Crystal; Symmetry; System; Theory; Remark; net spin moment [μB per atom]; observed
Fe2Co7Ni; P3m1; -; DFT-r2SCAN; -; 1.87; -
monoclinic HfVN2F2; Pm; [100]–[010] shear strain: +0.75%; DFT-PBEsol; -; 0.17; -
tetragonal CuGe2Sn3O6; P4mm; -; DFT-HSE06; doubtful: a missing or small moment may come from starting with too little spin, or none; 0.00; -
orthorhombic FeNiGe2; Pmc2_1; (001) biaxial strain, ε = -1.5%; DFT-PBE; -; 0.26; -
Co2PdNi; Cmmm; -; DFT-r2SCAN; -; 1.23; -
tetragonal Ca3BiVO7; I4mm; -; DFT-PBE; -; 0.08; -
hexagonal CrNbN2; P-6m2; ferromagnetic; DFT-PBE; -; 0.16; -
hexagonal LiCo2; P6_3/mmc; ferromagnetic; DFT (LDA); -; 0.98; -
FeSn2; I4/mcm; spins ferromagnetic; rSCAN; -; 0.59; -
Fe3Pd; R-3m; -; WC; -; 2.08; -
orthorhombic iron telluride; Cmcm; -; rSCAN; -; 0.00; -
FeSi; F-43m; -; DFT (LDA); -; 0.59; FeSi (phase not stated): saturation moment per atom = 0.1 μB (5 K, disordered alloy, per Fe atom, magnetisation measurements)
rhombohedral SbFeO3; R3m; under uniaxial strain of +1.5% in the [1-100] direction; DFT (LDA); -; 0.49; -
cubic NiPt2; Fm-3m; -; DFT-PBE; -; 0.58; -
orthorhombic FeCoPtNi; Pmmm; at a pressure of 3 GPa; WC; -; 1.37; Fe0.25Co0.25Ni0.25Pt0.25 (alloy, Fm-3m) at ambient pressure: saturation moment per atom = 1.456 μB (50 K, isothermal magnetization curve)
cubic MnFeAuAl; F-43m; -; RPBE; -; 1.24; -
orthorhombic CoIrNiAl; Pmmm; -; DFT-r2SCAN; -; 0.59; -
Fe2SeTe; -; 2D form; DFT-PBE; -; 0.91; -
monoclinic MnFe3B4; Pm; +2% equibiaxial strain in (001), other strain components zero; DFT (LDA); -; 0.67; -
cubic Cr2CoGa; Fm-3m; at a pressure of 6 GPa; DFT-r2SCAN; -; 1.72; -
rhombohedral V2Mn3CoGa2; R3m; -; DFT-PBEsol; -; 0.23; -
SrCoOS; Pmmm; -; DFT-PBE; -; 0.54; -
LiFePO4; Pnma; +1.6% biaxial strain in the (100) plane; HSE03; not the ground state; 0.57; unstrained LiFePO4 (orthorhombic olivine, Pnma): saturation moment per atom = 0.6286 μB (single crystal, in a saturating field, 5 K, pulsed-field magnetization)
monoclinic FeNbSe4; P2/m; at a pressure of 3 GPa; rev-vdW-DF2; -; 0.11; -
tetragonal Pb2CoN2; I4/mmm; -; DFT-PBEsol; not the ground state; 0.44; -
Pb3SnRu2O9; P4/mmm; +0.5% biaxial strain in the (110) plane; DFT-PBEsol; -; 0.24; -
tetragonal Fe2Pt3Pd3; P4mm; -; DFT-PBEsol; -; 1.07; -
Gd2Pt2O7; Fd-3m; -; PBE+U; -; 1.27; -
tetragonal Fe6PtMn; P4/mmm; -; DFT-PBEsol; -; 2.03; -
L11 NiCu; R-3m; at 1.5 GPa; DFT-PBEsol; doubtful; 0.05; -
monoclinic MnFe2; C2/m; -; DFT-PBEsol; doubtful; 0.00; -
hexagonal ReMoS2Se2; P-6m2; -; DFT-PBE; -; 0.07; -